First-principles data

| compound | space group | case | experiment | theory | remark | result |
|---|---|---|---|---|---|---|
| Hg3As4O8 | P2/c | - | - | r2SCAN+rVV10 | - | magnetization M 0.00 Bohr magnetons per atom |
| Ir3AgO8 | Cmmm | (100) surface plane | - | DFT-r2SCAN | - | E_vac − EF 6.46 eV |
| AgBa | P63/mmc | - | AgBa (FeB type, Pnma): density = 5.68 g/cm³ (X-ray diffraction) | r2SCAN+rVV10 | - | density ρ 4.97 g/cm³; cohesion energy 2.90 eV/atom |
| ZnAlBiTe | R3m | - | - | DFT-HSE06 | - | calculated minimum direct band gap 1.03 eV |
| AlHfSc | P63/mmc | - | - | DFT-r2SCAN | - | maximum local magnetic moment 0.47 μ_B; Js 0.26 T; magnitude of the spin polarisation P at the Fermi energy 7 %; energy gain of the FM state over the most stable alternative spin configuration 4 meV per magnetic atom |
| SnHgK2Te4 | I-42m | - | - | r2SCAN+rVV10 | - | formation enthalpy -0.69 eV/atom |
| Zr3Zn3N | Fd-3m | (211) surface | - | DFT-r2SCAN | - | specific surface energy 1.89 J m-2 |
| Y2O3 | R-3c | temperature: 300 | Y2O3 (Ia-3): thermal conductivity = 13.6 W/(m K) (295 K) | Boltzmann equation in the hybrid HSE06 | - | mean phonon thermal conductivity at 300 K from Boltzmann transport with the HSE06 hybrid functional 13.07 W/(m K); smallest principal value of the lattice thermal conductivity tensor at 300 K (HSE06) 12.5 W/(m K); κL anisotropy (max/min) at 300 K from the HSE06 phonon BTE 1.07; HSE06 mean relative line width of the phonon modes at 300 K from the Peierls-Boltzmann equation 1.70 %; κC/(κP + κC) at 300 K (phonon BTE, HSE06) 3.00 % |
| SnCoHf | P-62m | - | - | r2SCAN+DMFT at 600 K with a fixed double counting | with mostly assumed scattering | paramagnetic DMFT electronic thermal conductivity at 600 K 10.4 W/(m K) |
| Bi2NaSb3O11 | Pn-3 | - | - | DFT-r2SCAN | - | static dielectric constant ε0 in the Fröhlich polaron model 18.4 |
| TiRu2Ge | P63/mmc | - | - | r2SCAN+rVV10 | - | formation enthalpy -0.33 eV/atom |
| Ni2Cr2Ge2O9 | P-3c1 | - | - | r2SCAN+U | - | shear modulus G 119 GPa; Young's modulus E 304 GPa |
| BiLi2SbSeS3 | R3m | - | - | r2SCAN+rVV10 | - | magnetization M 0.00 Bohr magnetons per atom |
| Cu2AgLaCa2O6 | P4/mmm | - | - | DFT-r2SCAN | - | magnetization M 0.00 Bohr magnetons per atom |
| Cu5NaS3 | P6322 | - | - | r2SCAN+rVV10 | - | formation enthalpy -0.44 eV/atom |
| ReCa2C2 | Pnma | (011) surface plane | - | DFT-r2SCAN | - | specific surface energy 0.99 J m-2 |
| CuAu-I Ga0.5Al0.5As | - | - | - | a fit to the RPA's screening (on r2SCAN's bands) | - | screening wavenumber 1.19 Å⁻¹ |
| TmB2C | R-3m | - | - | DFT-r2SCAN | 4f moments left out | magnetization M 0.00 Bohr magnetons per atom |
| VHgAg3O4 | P1 | - | - | DFT-HSE06 | - | Nv*K* for holes (HSE06) 1.3; hole mass mh along the lowest-mass direction with the HSE06 hybrid functional 0.49 m_e; HSE06-calculated hole mass mh along the highest-mass direction 2.00 m_e; smallest HSE06 direct gap between the top two valence bands near the band edge 0.05 eV; assured Nv*K* for holes (HSE06) 1.3; assured hole density-of-states effective mass (HSE06) 1.03 m_e |
| Zr3TiO8 | P21 | - | - | r2SCAN+rVV10 | - | magnetization M 0.00 Bohr magnetons per atom |
| ordered Ga0.875Al0.125Sb0.5As0.5 | Pm | (214) surface plane | - | r2SCAN+rVV10 | - | specific surface energy 0.74 J m-2 |
| KMn2FeO6 | Cmcm | - | - | r2SCAN+U | - | formation enthalpy -1.89 eV/atom |
| GaSi2P | R3m | temperature: 300, grain: 20 | - | DFT-r2SCAN | - | r2SCAN-BTE phonon thermal conductivity at 300 K, maximised over all directions 65.84 W/(m K); isotopically pure average lattice thermal conductivity at 300 K (r2SCAN, BTE) 65.09 W/(m K); Γ_4ph/Γ_total of heat-carrying phonons at 300 K (r2SCAN, BTE) 5.7 %; phonon MFP at 50% of cumulative κL at 300 K from the Boltzmann transport equation with r2SCAN 370.8 nm; r2SCAN phonon thermal conductivity in the a direction at 300 K from Boltzmann transport theory 65.84 W/(m K); r2SCAN lattice thermal conductivity κL in the b direction at 300 K from the phonon Boltzmann equation 65.84 W/(m K) |
| NbCdBa2O6 | Fm-3m | - | - | DFT-r2SCAN | - | formation enthalpy -2.58 eV/atom |
| Th3P4-type Th3As4 | - | - | - | r2SCAN+rVV10 | - | formation enthalpy -1.57 eV/atom |
| ScCoI | F-43m | - | - | DFT-r2SCAN | - | r.m.s. velocity on the Fermi surface 3.59 10⁵ m/s; plasma frequency along the a axis 3.72 eV; unscreened plasma frequency along b 3.72 eV; plasma frequency ωp along c 3.72 eV |
| Al2BeS4 | Fd-3m | - | - | GW (G0W0 from r2SCAN) | - | calculated E_gap 3.82 eV |
| Ti2K2Cs4O7 | P21/c | (101) surface plane | - | DFT-r2SCAN | - | specific surface energy 0.20 J m-2 |
| In2PdEu | Cmcm | - | - | DFT-r2SCAN | - | bulk modulus K 64 GPa |
| BaHfF6 | R-3 | - | - | DD-r2SCANH with spin-orbit coupling | - | Eg^dir − Eg (DD-r2SCANH) 0.00 eV |
| AlOs4Si3 | R3 | (11-23) surface plane | - | DFT-r2SCAN | - | specific surface energy 2.48 J m-2 |
| Ba3PdSi5 | P-62m | - | - | r2SCAN+rVV10 | - | calculated E_gap 0.00 eV |